DFT results

When TmPt3 (Pm-3m) is measured, the formation enthalpy is -364.4 kJ/mol (powder, direct synthesis calorimetry).
Task: estimate the OFR2 result for AuCu3-type TmPt3.
Answer: formation energy from the elements -1.12 eV/atom

Task: estimate the LAK result for orthorhombic ZrSnS3 (Pnma, no. 62).
Answer: formation energy from the elements -1.30 eV/atom

As measured, CuCl (F-43m) has a formation enthalpy of -134.7 kJ/mol (zincblende, 298 K).
Task: estimate the BLYP result for nantokite (copper(I) chloride).
Answer: formation energy from the elements -0.50 eV/atom

In experiments on BiSBr (Pnma), the formation enthalpy is -168.2 kJ/mol (powder, 298 K, decomposition pressure measurements).
Task: estimate the r2SCAN+rVV10 result for demicheleite-(Br) (BiSBr) (Pnma).
Answer: formation energy from the elements -0.66 eV/atom

Task: estimate the r2SCAN+D4 result for orthorhombic rubidium tetrachlorocuprate (Rb2CuCl4) (Cmce, no. 64).
Answer: formation energy from the elements -1.66 eV/atom

Measurements on NaCl (Fm-3m) find a formation enthalpy of -410.9 kJ/mol, or -2.129 eV/atom (rock salt (B1), 298 K).
Q: What does PBEsol give for rock-salt NaCl (Fm-3m)?
A: The formation energy from the elements is -1.84 eV/atom.

Q: What does vdW-DF-cx give for tetragonal FeSb2O4 (P42/mbc, no. 135)?
A: The formation energy from the elements is -1.23 eV/atom.

Measurements on Cs2CO3 (P21/c) find a formation enthalpy of -274.2 kcal/mol (298 K).
Q: What does vdW-DF-cx give for monoclinic cesium carbonate (Cs2CO3) (P21/c, no. 14) (remark: it relaxed far from the starting structure)?
A: The formation energy from the elements is -1.85 eV/atom.

Q: What does RPBE give for orthorhombic calcium iridate (CaIrO3) (Cmcm, no. 63)?
A: The formation energy from the elements is -1.50 eV/atom.

Q: What does r2SCAN0 give for cubic mercury indium sulfide (HgIn2S4) (Fd-3m, no. 227)?
A: The formation energy from the elements is -0.71 eV/atom.

In the lab, PdS2 (Pbca) shows a formation enthalpy of -81 kJ/mol (298 K, thermochemical tables).
Q: What does revPBE give for orthorhombic palladium disulfide (Pbca, no. 61) (remark: it relaxed far from the starting structure)?
A: The formation energy from the elements is -0.26 eV/atom.

In the lab, FeO (Fm-3m) shows a formation enthalpy of -63.2 kcal/mol (298 K, nominal composition, nonstoichiometric oxide).
Q: What does LDA give for FeO (Fm-3m)?
A: The formation energy from the elements is -0.96 eV/atom.